Simulation summary

According to PET-OMAD-S (machine-learned potential), fluorite-type LuH2 in Fm-3m has an atomic volume of 10.2 Å³ per atom. In the lab, it shows a volume of 10.62 Å³/atom (diffraction).

According to DFT (LDA), demicheleite-(Cl) (bismuth sulfochloride) (-3% uniaxial strain along [010]) has a hole effective mass (harmonic mean over directions) of 0.534 m_e, a strain energy per atom of 3.768 meV atom⁻¹ and a uniaxial stress σ (positive in tension) of -1.720 GPa.

At the DFT-PBEsol level, WMoO6 in P21/m (remark: doubtful: it includes the strain energy of another functional's geometry) shows a formation energy of -2.07 eV per atom.

At the DFT-PBE level, ordered Mg0.5Zn0.5Se in P3m1 (+2.25% uniaxial strain along [11-20], other dimensions held) shows an electron effective mass m* of 0.13 m_e.

According to PBE0, TaBiCa2O6 in P2_1/c has a calculated minimum direct band gap of 1.710 eV.

According to DFT (r2SCAN), LaH2F in P6/mmm (-1% uniaxial strain along [11-20]) has a static dielectric constant κ of 13.2.

At the hybrid DFT (HSE06) level, ordered GaP0.5Sb0.5 in P-4m2 (on the lattice of Ga2AsSb) shows a calculated band-gap energy of 0.65 eV.

At the DFT (LDA) level, a 2D form of WNCl shows a calculated band-gap energy of 0.00 eV.

At the DFT-PBEsol level, Al2CS in R3m (-0.5% uniaxial strain along [1-100]) shows an atomic volume of 15.3 Å³ per atom.

At the AM05 level, Cs3Bi in Fm-3m (remark: doubtful: it includes the strain energy of another functional's geometry) shows a formation energy of -0.30 eV per atom.

At the GLLB-SC level, ordered TlCl0.5I0.5 in Amm2 (-3% uniaxial strain along [100]) shows an electron effective mass m* of 0.39 m_e.

According to DFT-PBEsol, Zn3CdTe4 in P-43m has an atomic volume of 29.2 Å³ per atom.

According to EAM (force field), Al2AgTi in P4/mmm (at 4.5 GPa) (remark: doubtful: it relaxed to a cell whose proportions differ from the given one's by over 8%) has a lowest Γ-point phonon frequency excluding acoustic modes (imaginary reported as negative) of 133.1 cm-1.

At the DFT (LDA) level, LiNbO2 in P63/mmc (+2% biaxial strain in the (0001) plane) shows a hole effective mass (harmonic mean over directions) of 0.579 m_e.

At the PET-OMat-S (machine-learned potential) level, ZnCaO2 in P3m1 (-2% biaxial strain in the (0001) plane) shows an atomic volume of 11.7 Å³ per atom.

According to PET-OMat-S (machine-learned potential), Sn2CuAu in P-6m2 (-1% uniaxial strain along [1-100]) has an atomic volume of 21.5 Å³ per atom.

At the HSE06@PBE level, Cd2MgS2Se in P3m1 (-1.6% biaxial strain in the (11-20) plane) shows a calculated minimum direct band gap of 1.980 eV.

At the GLLB-SC level, paraelectric lithium niobate in R-3c (at 4 GPa) (remark: doubtful) shows a hole effective mass (harmonic mean over directions) of 2.102 m_e.

At the DFT (r2SCAN) level, cobalt aluminide in R-3m (spins ferromagnetic) (remark: doubtful) shows a formation energy of -0.18 eV per atom. Experiment gives CoAl (CsCl type, Pm-3m) a formation enthalpy of -26.4 kcal/mol.

According to Tersoff (force field), 4H-germanium has a modulus of rigidity (Hill average) of 58.07 GPa, a Young's modulus (Voigt–Reuss–Hill average) of 138.8 GPa, a c11 of 156.7 GPa, a c12 of 39.44 GPa, a c13 of 31.26 GPa and a c33 of 164.9 GPa. Experiment gives Ge (Fd-3m) a shear modulus of 52 GPa (300 K) and a Young's modulus of 138 GPa.

According to DFT-PBE, ordered AgCl0.6I0.4 in Immm (remark: doubtful: it includes the strain energy of another functional's geometry) has a formation energy of -0.39 eV per atom.

At the DFT-PBE level, Ag in Fm-3m shows a c44 of 46.14 GPa, a Hill-averaged Poisson ratio of 0.365, a longitudinal wave speed cL in a polycrystal of 3.496 km/s, a polycrystalline transverse sound velocity of 1.612 km/s and a Debye temperature from elastic wave velocities of 206.5 K. Measurements on Ag (Fm-3m) find a C44 of 46.1 GPa (single crystal), a Poisson's ratio of 0.38 (bulk), a longitudinal speed of sound of 3650 m/s, or 3.65 km/s (298 K), a transverse speed of sound of 1.677 km/s (298 K) and a Debye temperature of 215 K (fcc, 298 K).

At the PET-OMat-S+D3(BJ) (machine-learned potential) level, HgZnS2 in P3m1 (-1.2% biaxial strain in the (0001) plane) shows an atomic volume of 22.1 Å³ per atom.

At the DFT (r2SCAN) level, WMoRu5Ir in Amm2 shows a density of electronic states g(E) within roughly 0.2 eV on either side of the Fermi level of 0.803 states/eV per atom.

According to PET-OMat-S (machine-learned potential), WS3 in P6/mmm has a formation energy of -0.05 eV per atom.

At the hybrid DFT (HSE06) level, VCaSrO4 in I4mm shows a net magnetic moment μ of 0.14 μ_B/atom.

At the PET-OMAD-S (machine-learned potential) level, ordered In0.8Ga0.2Sb in Imm2 shows a Debye temperature from elastic wave velocities of 196.0 K.

At the DFT (LDA) level, Sn2AgIrHf2 in R3m (+1.6% uniaxial strain along [1-100]) (remark: doubtful) shows an electron effective mass m* of 0.43 m_e.

According to DFT-PBE, SnFe3Si in R3m (+2% biaxial strain in the (0001) plane) has a unit-cell edge length a of 5.228 angstrom, a c of 18.77 angstrom, a ρ of 7.047 g/cm3, a mean NN distance of 2.489 angstrom, a shortest Si nearest-neighbour distance of 2.458 angstrom and a maximum first-shell Si–neighbour separation r_max of 2.620 angstrom.

According to DFT (LDA), Li2H in P-3m1 has a formation energy of -0.33 eV per atom.

At the DFT (r2SCAN) level, VNa2O3 in Cmc2_1 (on the lattice of Na2SiO3) shows a calculated band-gap energy of 0.95 eV.

According to rSCAN, NdAu2Si2 in I4/mmm (remark: not the ground state) has an atomic volume of 19.1 Å³ per atom. Measurements on it find a volume of 18.63 Å³/atom (diffraction).